Calculated properties

r2SCAN run on Ca3Ir2Cu2Si4 (space group Immm) finished: shear modulus G = 64.5 GPa, Young's modulus = 161 GPa, Poisson's ratio = 0.25, density ρ = 6.16 g cm⁻³, bulk modulus = 107 GPa, universal elastic anisotropy index = 0.13
r2SCAN+U run on Tutton's salt Rb2Ni(SO4)2·6H2O finished: shear modulus G = 10.6 GPa, Young's modulus = 28.3 GPa, Poisson's ratio = 0.33, density ρ = 2.62 g cm⁻³, bulk modulus = 28.2 GPa, universal elastic anisotropy index = 0.81
r2SCAN run on LaZnIn (space group P63/mmc) finished: shear modulus G = 42.4 GPa, Young's modulus = 103 GPa, Poisson's ratio = 0.21, density ρ = 6.78 g cm⁻³, bulk modulus = 56.4 GPa, universal elastic anisotropy index = 0.68
r2SCAN run on Co3 Fe1 (space group P-1) finished: shear modulus G = 111 GPa, Young's modulus = 280 GPa, Poisson's ratio = 0.27, density ρ = 8.64 g cm⁻³, bulk modulus = 201 GPa, universal elastic anisotropy index = 0.86
r2SCAN run on Mg8Au2Al (space group Imm2) finished: shear modulus G = 25.3 GPa, Young's modulus = 66.4 GPa, Poisson's ratio = 0.31, density ρ = 4.70 g cm⁻³, bulk modulus = 59.0 GPa, universal elastic anisotropy index = 6.2
r2SCAN run on fcc zirconium finished: shear modulus G = 33.3 GPa, Young's modulus = 88.8 GPa, Poisson's ratio = 0.33, density ρ = 6.49 g cm⁻³, bulk modulus = 89.5 GPa, universal elastic anisotropy index = 1.5 [experiment: Zr (P63/mmc): Young's modulus 96.5 GPa (297 K, crystal bar), bulk modulus 95.3 GPa (polycrystal, ultrasonic interferometry); Zr (hcp, P63/mmc): shear modulus 35 GPa; Zr (hexagonal, P63/mmc): density 6.49 g/cm³; Zr (α, P63/mmc): Poisson's ratio 0.35]
r2SCAN+rVV10 run on H2 I1 O2 Y1 (space group P21/m) finished: shear modulus G = 24.9 GPa, Young's modulus = 62.1 GPa, Poisson's ratio = 0.24, density ρ = 4.86 g cm⁻³, bulk modulus = 32.8 GPa, universal elastic anisotropy index = 2.1
r2SCAN run on Al1 Nb3 Ta2 (space group Cmmm) finished: shear modulus G = 50.0 GPa, Young's modulus = 137 GPa, Poisson's ratio = 0.37, density ρ = 10.5 g cm⁻³, bulk modulus = 176 GPa, universal elastic anisotropy index = 0.82